Compound  Space group  Case  Functional  Remark  Result  measured
Ti$_{2}$CSn MAX phase  -  -  PW91  -  DOS within ~0.2 eV of E$_{F}$ 0.458 states/eV per atom  -
NbC  No. 187  constrained to the NbN lattice  optB88-vdW  without LO-TO splitting  highest phonon wavenumber at q = 0 (without LO–TO splitting) 542 cm⁻¹  unstrained NbC (Fm-3m): zone-centre TO phonon = 17 THz (zone-centre optical mode, TO and LO not distinguished)
3C-SiC  -  P = 5 GPa  DFT (PBE)  -  harmonic average of the effective mass of holes over crystal directions 0.493 m_e  SiC (3C, F-43m) at ambient pressure: hole mass = 0.45 m_e
W$_{3}$Re  No. 131  -  MACE-MPA-0 (machine-learned potential)  -  average volume per atom 16.0 Å3/atom  -
zinc-blende ZnTe  -  +1.6% biaxial (001) strain at constant perpendicular cell length  Stillinger-Weber (force field)  -  min. optical phonon freq. at Γ (imag. as negative) 270.9 cm⁻¹  -
Rb3LiI4  Pm-3m  -  rev-vdW-DF2  doubtful: the cell and its end members may not have kept one structure  enthalpy of mixing ΔH$_{mix}$ from the Fm-3m end members RbI and LiI 91.13 meV/atom  -
antifluorite Na2Se  Fm-3m  +2% biaxial strain in the (110) plane, other dimensions held  DFT-LDA  -  calculated direct band gap 1.952 eV  -
In2AlN3  I-4m2  -  HSE06@PBE  -  calculated band gap 1.52 eV  -
LaRuSi$_{3}$  No. 107  -  r2SCAN meta-GGA  -  DOS within ~0.2 eV of E$_{F}$ 0.350 states/eV per atom; directionally averaged bare plasma frequency 4.264 eV; free-carrier plasma energy in the ab plane 3.841 eV; intraband plasma frequency ω$_{p}$ (E ∥ c) 5.005 eV; orientationally averaged ρλ figure of merit 16.98 10⁻¹⁶ Ω m²; (ρλ)_ab 20.72 10⁻¹⁶ Ω m²  -
HfPtSi  No. 216  -  PET-OMat-S (machine-learned potential)  -  min. optical phonon freq. at Γ (imag. as negative) 178.2 cm⁻¹  -
YMg$_{2}$B$_{6}$  No. 166  -  DFT-LDA  doubtful: it includes the strain energy of another functional's geometry  enthalpy of mixing ΔH$_{mix}$ from the P6/mmm end members YB$_{2}$ and MgB$_{2}$ 26.53 meV/atom  -
ScAuGe  No. 186  -1.5% equibiaxial strain in (0001)  r2SCAN meta-GGA  -  average volume per atom 18.3 Å3/atom  unstrained ScAuGe (P63mc): volume = 18.34 Å³/atom (diffraction)
V$_{2}$C  No. 164  constrained to the Ta$_{2}$C lattice  r2SCAN meta-GGA  -  DOS within ~0.2 eV of E$_{F}$ 0.846 states/eV per atom; average Fermi velocity 1.845 10⁵ m/s; directionally averaged bare plasma frequency 2.199 eV; free-carrier plasma energy in the ab plane 2.292 eV; intraband plasma frequency ω$_{p}$ (E ∥ c) 2.001 eV; orientationally averaged ρλ figure of merit 23.43 10⁻¹⁶ Ω m²  -
LiGaSb  No. 194  -  r2SCAN meta-GGA  -  formation enthalpy -0.26 eV per atom  -
NaSbF$_{6}$  No. 225  P = 5 GPa  PBE0@PBE  -  calculated direct band gap 8.770 eV  -
rock-salt HfN  -  +1.6% strain applied along the [110] axis  LDA (VWN)  -  calculated band gap 0.00 eV  unstrained HfN (Fm-3m): band gap = 0 eV (a metal, no gap)
LiMg  No. 123  1:1 superlattice  r2SCAN meta-GGA  -  ρ(300 K) 6.2 μΩ·cm  -
hawleyite (CdS)  -  P = 8 GPa  PBEsol on HSE06 bands + SOC  -  one-third of the trace of the electron mobility tensor at 300 K 331.7 cm2/V·s; μ$_{h}$ (300 K, directional average) 33.76 cm2/V·s  CdS (sphalerite, F-43m) at ambient pressure: electron mobility = 20 cm²/(V s); CdS (wurtzite, P63mc) at ambient pressure: hole mobility = 50 cm²/(V s) (300 K)
CoTi$_{3}$  No. 123  -  DFT (PBEsol)  -  bulk modulus B$_{0}$ 144 GPa  -
ordered CdSe$_{0.25}$S$_{0.75}$  No. 215  -  PET-OMAD-S (machine-learned potential)  -  formation enthalpy -0.61 eV per atom  -
Li2CN2  I4/mmm  +1.5% biaxial strain in the (001) plane  r2SCAN meta-GGA  -  harmonic average of the effective mass of holes over crystal directions 1.151 m_e; E$_{strained}$ − E$_{unstrained}$ 1.049 meV/atom; average in-plane normal stress (+ tensile, − compressive) 0.987 GPa  -
HfCu$_{2}$In  No. 225  -  DFT (PBEsol)  -  DOS within ~0.2 eV of E$_{F}$ 0.316 states/eV per atom; average Fermi velocity 7.459 10⁵ m/s; G$_{H}$ 56.16 GPa; polycrystalline Young's modulus (Hill) 148.7 GPa; elastic stiffness c11 184.0 GPa; elastic stiffness c12 119.6 GPa  -
Pb2MgSe2Te  I4/mmm  -  PET-MAD-S 1.6 (machine-learned potential)  -  formation enthalpy -0.79 eV per atom  -
D022 TiAl3  I4/mmm  -  DFT (PBEsol)  -  (ρλ)_ab 13.97 10⁻¹⁶ Ω m²; ρ$_{0}$ × λ (∥ c) 15.47 10⁻¹⁶ Ω m²  -
YNi2B2C  I4/mmm  -1% biaxial strain in the (001) plane  DFT (PBE)  -  average volume per atom 10.8 Å3/atom  -
rock-salt MgS  -  -  DFT-LDA  without LO-TO splitting  highest phonon wavenumber at q = 0 (without LO–TO splitting) 252 cm⁻¹  highest zone-centre phonon = 240 cm⁻¹ (infrared spectroscopy)
ScH$_{2}$  No. 225  constrained to the LuH$_{2}$ lattice  DFT (PBEsol)  -  ⟨d$_{NN}$⟩ 2.149 Å; Sc-site bond length averaged over the 8 nearest neighbours 2.149 Å  -
nickeline (NiAs)  No. 194  +0.75% strain applied along the [0001] axis  DFT (PBEsol)  -  mean strain normal to the load axis -0.240 %  -
zinc-blende ZnSe  -  -  PW91  -  average volume per atom 23.4 Å3/atom  volume = 22.76 Å³/atom (diffraction)
BeO  No. 136  strained +2.25% in shear between [100] and [001]  SevenNet-l3i5 (machine-learned potential)  -  E$_{strained}$ − E$_{unstrained}$ 1.462 meV/atom; τ 2.851 GPa  -
cubic GaSb  -  -  DFT (PBEsol)  -  polycrystalline longitudinal elastic wave velocity v$_{l}$ 4.069 km s⁻¹; v$_{t}$ (polycrystal) 2.342 km s⁻¹; θ$_{D}$ from the mean sound velocity 253.3 K  longitudinal speed of sound = 4.26 km/s (298 K), transverse speed of sound = 2.52 km/s, Debye temperature = 266 K (zincblende, 300 K)
InGa$_{2}$AlP$_{4}$  No. 121  -  DFT (PBEsol)  -  elastic stiffness c33 123.1 GPa; elastic stiffness c44 57.70 GPa; ν (Hill average) 0.264; hardness (Vickers, empirical estimate) 6.769 GPa; polycrystalline longitudinal elastic wave velocity v$_{l}$ 5.965 km s⁻¹; v$_{t}$ (polycrystal) 3.378 km s⁻¹  -